Calculated properties

Crystal, Symmetry, System, Method, Remark, Highest-frequency Γ mode without LO–TO splitting [cm⁻¹], experiment
In2SeS, #187, "under biaxial strain of +3% in the (0001) plane, other dimensions fixed", PET-MAD-S 1.6+D3(BJ) (machine-learned potential), without LO-TO splitting, 263, -
HgZn2SeTe2, #119, -, Stillinger-Weber (force field), without LO-TO splitting, 304, -
HgZn2PSb, #99, -, DFT-LDA, without LO-TO splitting, 258, -
Li2CuSb, #216, -, DFT (PBEsol), without LO-TO splitting, 367, -
Rh2O3, #167, "under biaxial strain of +1.6% in the (0001) plane, other dimensions fixed", r2SCAN meta-GGA, without LO-TO splitting, 591, -
InGaTe2, #166, -, CHGNet 0.3.0 (machine-learned potential), without LO-TO splitting, 92, -
LaInOTe, #160, -, MACE-MPA-0 (machine-learned potential), without LO-TO splitting, 215, -
SbGa4As5, Cm, -, GFN1-xTB (tight binding), without LO-TO splitting, 244, -
Sc3AlN4, #12, "biaxial ε∥ = -0.8%, (001) plane", PET-OMat-S (machine-learned potential), without LO-TO splitting, 665, -
Cd4S2SeTe, #156, -, SevenNet-0+D3(BJ) (machine-learned potential), without LO-TO splitting, 271, -
SnPb3S4, Pm-3m, on the lattice of SnPb3Se4, DFT-LDA, without LO-TO splitting, 111, -
rutile ZnF2, #136, "under biaxial strain of +2.4% in the (001) plane, other dimensions fixed", DFT (PBE), without LO-TO splitting, 447, unstrained ZnF2 (P42/mnm): highest zone-centre phonon = 522 cm⁻¹ (polarized Raman scattering at room temperature)
orthorhombic YbH2, -, "uniaxially strained by +2% along [100], zero transverse strain", DFT (PBEsol), without LO-TO splitting, 1218, -
PtSb, P63/mmc, on the lattice of PtBi, r2SCAN meta-GGA, without LO-TO splitting, 160, -
SnSiGe2, #115, [001] axis strained uniaxially by +1.2%, DFT (PBE), without LO-TO splitting, 352, -
Y2InN3, Immm, -, DFT (PBE), without LO-TO splitting, 495, -
Sn2Ge3Te5, C2/m, -, rev-vdW-DF2, without LO-TO splitting, 133, -
LaB6, #221, at a pressure of 8 GPa, MACE-MPA-0 (machine-learned potential), without LO-TO splitting, 1311, "LaB6 (Pm-3m) at ambient pressure: highest zone-centre phonon = 1242 cm⁻¹ (A1g mode, Raman)"
ScAgZr2O6, I-42m, -, PET-OMat-S (machine-learned potential), without LO-TO splitting, 777, -
In3GaAl2Sb6, #8, -, SevenNet-l3i5+D3(BJ) (machine-learned potential), without LO-TO splitting, 287, -
TiMo, Cmmm, -, DFT (PBE), without LO-TO splitting, 228, -
CuSbF2Br2, P4mm, -, DFT-LDA, doubtful; without LO-TO splitting, 367, -
InP, -, -, PBE+D3(BJ), without LO-TO splitting, 299, "highest zone-centre phonon = 306.9 cm⁻¹ (zinc blende (B3), confocal micro-Raman)"
rocksalt PbS, -, [001] axis strained uniaxially by -1.2%, r2SCAN meta-GGA, without LO-TO splitting, 89, unstrained PbS (Fm-3m): highest zone-centre phonon = 65 cm⁻¹ (at 300 K)
O3-type NaRuO2, -, [0001] axis strained uniaxially by -3%, PET-OMat-S+D3(BJ) (machine-learned potential), without LO-TO splitting, 512, -
PbHgS2, #166, at a pressure of 2 GPa, PET-OMAD-S (machine-learned potential), without LO-TO splitting, 241, -
MgPb2TeO6, #225, "under biaxial strain of +1.5% in the (001) plane, other dimensions fixed", PET-OMAD-S (machine-learned potential), without LO-TO splitting, 722, "unstrained MgPb2TeO6 (Fm-3m): highest zone-centre phonon = 761 cm⁻¹ (powder, Raman)"
zincblende AlP, #216, "biaxial ε∥ = -1%, (001) plane", DFT (PBEsol), without LO-TO splitting, 444, unstrained AlP (F-43m): zone-centre TO phonon = 54.6 meV (300 K)
Sr2HfSnO6, #87, -, DFT (PBE), without LO-TO splitting, 766, -
SrPbTi2O6, #99, -, DFT (PBE), without LO-TO splitting, 742, -
HfZrSO, #156, -, DFT (PBEsol), without LO-TO splitting, 368, -
Ba2SnTiO6, Fm-3m, -1% biaxial strain in the (001) plane, rigid-ion Morse (force field), without LO-TO splitting, 813, -